Ti6MoWGe4 (C2/m) by hybrid DFT (HSE06) => formation energy -0.52 eV/atom
MoGeC2 (P3m1) by DFT-PBEsol => formation energy 0.50 eV/atom
Ti2WMoC4 (P2/m) by PET-MAD-S 1.6 (machine-learned potential) => formation energy -0.54 eV/atom
Rh3P3ICl5 (P31m) by r²SCAN+D3(BJ) => formation energy -0.88 eV/atom
Zn3Si2GeP6 (C2) by PET-MAD-S 1.6+D3(BJ) (machine-learned potential) => formation energy -0.33 eV/atom
WRu2Ir (Ama2) by DFT-PBEsol => formation energy -0.23 eV/atom
LiMg2AlO4 (I-42m) by DFT-PBEsol => formation energy -2.68 eV/atom
NaRuO3 (R-3c) by DFT (r2SCAN) => formation energy -1.37 eV/atom
L21 Co2FeSi by AM05 => formation energy -0.42 eV/atom [measured: formation enthalpy = -154 kJ/mol (powder, 298 K, high-temperature direct synthesis calorimetry)]
Ta2AuSi (P4/mmm) by rVV10 => formation energy -0.09 eV/atom
AuInI4 (I-4) by DFT (r2SCAN) => formation energy -0.57 eV/atom
Cs2KAlCl6 (Fm-3m) by DFT (r2SCAN) => formation energy -2.13 eV/atom
Cs2RbI3 (P-3m1) by DFT (LDA) => formation energy -2.00 eV/atom
LiBiSSe (R3m) by MS2 (remark: doubtful: it includes the strain energy of another functional's geometry) => formation energy -0.76 eV/atom
Sr2LaHfO6 (C2/m) by hybrid DFT (HSE06) => formation energy -2.94 eV/atom
AuAsS (Pnma) by TM (remark: doubtful: it includes the strain energy of another functional's geometry) => formation energy 0.14 eV/atom
Pt4S3Se3Te2 (P3m1) by rVV10 => formation energy -0.33 eV/atom
AuBiF4 (I41/amd) by hybrid DFT (HSE06) => formation energy -1.66 eV/atom
YLuCo2C2 (Fmmm) by DFT (r2SCAN) => formation energy -0.41 eV/atom
HgBe3S2Te2 (R3m) by r²SCAN+rVV10 => formation energy -0.62 eV/atom
TaAuAl (I4mm) by PET-OMAD-S (machine-learned potential) => formation energy -0.26 eV/atom
GaAl3Sb4 (Pmm2) by vdW-DF2 => formation energy -0.30 eV/atom
BaNbAuAs2 (I-4m2) by AM05 => formation energy -0.60 eV/atom
Ta3As (Pm-3n) by DFT-PBEsol => formation energy -0.21 eV/atom